First-principles data

Q: What does DFT-PBEsol give for WPt2Ni (space group P4/mmm)?
A: The net spin moment is 0.16 μB per atom.

Q: What does PET-MAD-S 1.6 (machine-learned potential) give for BaMg2ZnGa (space group I4mm)?
A: The ΔE<sub>f</sub> is -0.28 eV/atom.

Q: What does hybrid DFT (HSE06) give for RuPdGe2 (space group P4/mmm)?
A: The calculated band gap is 0.00 eV.

Task: estimate the DFT (r2SCAN) result for rutile RuO<sub>2</sub> (under +2.25% shear between [100] and [001]).
Answer: electron-phonon resistivity at 300 K 32.5 micro-ohm cm
Measurements on unstrained RuO2 (P42/mnm) find a resistivity of 35 μΩ cm.

Q: What does DSH give for rhombohedral Ba<sub>3</sub>Lu<sub>4</sub>O<sub>9</sub> (space group R32, No. 155) (under +3.6% shear between [11-20] and [1-100])?
A: The calculated band gap is 6.02 eV.
Experimentally, unstrained Ba3Lu4O9 (R3) has a band gap of 5.64 eV (powder, diffuse reflectance).

Q: What does hybrid DFT (HSE06) give for L12 Ni3Mn (space group Pm-3m)?
A: The lowest Γ-point phonon frequency excluding acoustic modes (imaginary reported as negative) is 207.1 cm⁻¹.

Task: estimate the DFT-PBEsol result for zinc-blende CdTe (space group F-43m) (remark: without LO-TO splitting).
Answer: highest Γ-point phonon frequency 142 cm⁻¹
In the lab, it shows a highest zone-centre phonon of 141 cm⁻¹ (Raman scattering).

Task: estimate the PET-OMAD-S (machine-learned potential) result for orthorhombic ordered GaAs<sub>0.5</sub>Sb<sub>0.5</sub> (space group Pmm2, No. 25).
Answer: volume 25.5 Å3/atom

Task: estimate the optB86b-vdW result for orthorhombic Sc<sub>3</sub>GeSe<sub>2</sub> (space group Immm, No. 71) (remark: doubtful: it includes the strain energy of another functional's geometry).
Answer: ΔE<sub>f</sub> -1.48 eV/atom

Q: What does r2SCAN+D3(BJ) give for monoclinic Mg<sub>2</sub>Cd<sub>4</sub>S<sub>3</sub>Se<sub>3</sub> (space group P2/m, No. 10)?
A: The calculated band gap is 0.44 eV.

Task: estimate the hybrid DFT (HSE06) result for Au3Rb2KCs3F3 (space group Cm, no. 8).
Answer: calculated E<sub>g</sub>^dir 1.676 eV

Task: estimate the DFT-PBEsol result for orthorhombic InAlNSb (space group P222<sub>1</sub>, No. 17).
Answer: volume 20.7 Å3/atom

Task: estimate the HSE12s result for tetragonal Au<sub>3</sub>InAl<sub>2</sub> (space group P4/mmm, No. 123).
Answer: DOS within ~0.2 eV of E<sub>F</sub> 0.322 states/eV per atom

Q: What does DFT (LDA) give for CaRu3B2 (space group P6/mmm)?
A: The DOS within ~0.2 eV of E<sub>F</sub> is 0.972 states/eV per atom.

Task: estimate the r2SCAN+D4 result for monoclinic BaSrCaS<sub>3</sub> (space group C2/m, No. 12) (remark: doubtful).
Answer: electron effective mass m* 0.44 m_e

Task: estimate the LDA (VWN) result for tetragonal Al<sub>3</sub>GaP<sub>2</sub>N<sub>2</sub> (space group I4/mmm, No. 139) (remark: doubtful: it includes the strain energy of another functional's geometry).
Answer: mixing enthalpy with respect to P4/mmm Ga<sub>2</sub>PN and P4/mmm Al<sub>2</sub>PN -13.05 meV atom⁻¹

Q: What does DFT-PBEsol give for Ca2V2O7 (space group P-1)?
A: The volume is 13.0 Å3/atom.

Q: What does DFT (LDA) give for hexagonal FeTe (space group P6<sub>3</sub>/mmc, No. 194) (remark: doubtful)?
A: The volume is 17.8 Å3/atom.
In experiments on it, the volume is 17.67 Å³/atom (diffraction).

Q: What does hybrid DFT (HSE06) give for MgZn5Te6 (space group Pmm2)?
A: The calculated band gap is 2.33 eV.

Task: estimate the SevenNet-0 (machine-learned potential) result for orthorhombic SrYAgSeTe<sub>2</sub> (space group Cmcm, No. 63).
Answer: bulk elastic modulus 41 GPa

Q: What does rVV10 give for HfSSe (space group P3m1) (-1.6% biaxial strain in the (0001) plane)?
A: The total energy per atom referenced to zero strain is 5.834 meV atom⁻¹ and the mean biaxial stress (tension positive) is -2.475 GPa.

Q: What does PET-OMAD-S (machine-learned potential) give for rhombohedral Ni<sub>2</sub>PtTe<sub>6</sub> (space group R-3, No. 148)?
A: The isotropic aggregate V<sub>S</sub> is 1.489 km/s and the Debye temperature (elastic) is 176.0 K.

Q: What does DFT-PBEsol give for Nb5As2P3 (space group P-6m2)?
A: The bulk elastic modulus is 189 GPa.

Q: What does PET-OMat-S (machine-learned potential) give for hexagonal YHfPt<sub>4</sub>Ga<sub>2</sub> (space group P-6m2, No. 187)?
A: The G<sub>VRH</sub> is 50.41 GPa, the Hill Young's modulus E<sub>H</sub> is 135.7 GPa, the elastic stiffness coefficient c<sub>11</sub> is 229.6 GPa, the elastic stiffness coefficient c<sub>12</sub> is 131.6 GPa, the elastic stiffness coefficient c<sub>13</sub> is 97.08 GPa and the elastic stiffness coefficient c<sub>33</sub> is 219.1 GPa.